SnGa2O4 [Ama2], V_Sn^{×}, cell size N_atoms = 42 by HSE06 => theoretical widest gap near the Fermi level 1.925 eV, theoretical gap between filled and empty levels 1.925 eV
manganese aluminum germanide [Pnma] by HSE12 => theoretical widest gap near the Fermi level 2.147 eV, theoretical gap between filled and empty levels 2.147 eV [experiment: MnAlGe (P4/nmm): band gap 0 eV (metallic, no gap)]
rock-salt CdS [Fm-3m], Sn substituting for S, 1 in 16 by HSE06 (remark: doubtful: the moment doesn't fit the electron count, so bands are partly filled on this k-mesh) => theoretical widest gap near the Fermi level 0.333 eV, theoretical gap between filled and empty levels 0.000 eV, net spin moment of the cell 2.714 μB, largest spin moment on one atom 0.675 μB [experiment: undoped CdS (hexagonal (greenockite)): band gap 2.42 eV (direct)]
O1-nickel dioxide, In_Ni, site fraction 1/9 by HSE06+D3(BJ) => theoretical widest gap near the Fermi level 1.179 eV, theoretical gap between filled and empty levels 0.000 eV, net spin moment of the cell 1 μB, largest spin moment on one atom 0.202 μB
Ca2Sb2O7 [Imma] by HISS => theoretical widest gap near the Fermi level 4.888 eV, theoretical gap between filled and empty levels 4.888 eV [experiment: band gap 4.02 eV]
SnSi15 [Cm], Sn_Si^{×} (site 4 of 15), cell size N_atoms = 48 by SCAN0 => theoretical widest gap near the Fermi level 1.185 eV, theoretical gap between filled and empty levels 1.185 eV
Cu2ZnGeS2Se2 [Fmm2], neutral Cu-on-S antisite, 40-atom cell by HSE06 => theoretical widest gap near the Fermi level 0.573 eV, theoretical gap between filled and empty levels 0.573 eV, net spin moment of the cell 1 μB, largest spin moment on one atom 0.140 μB [experiment: Cu2ZnGeS2Se2 (alloy, I-4): band gap 1.69 eV (film, external quantum efficiency edge)]
Li2MnSiO4 [Pmn21], Cu substituting for Mn, 1 in 4 by PBEsol => theoretical widest gap near the Fermi level 1.980 eV, theoretical gap between filled and empty levels 0.000 eV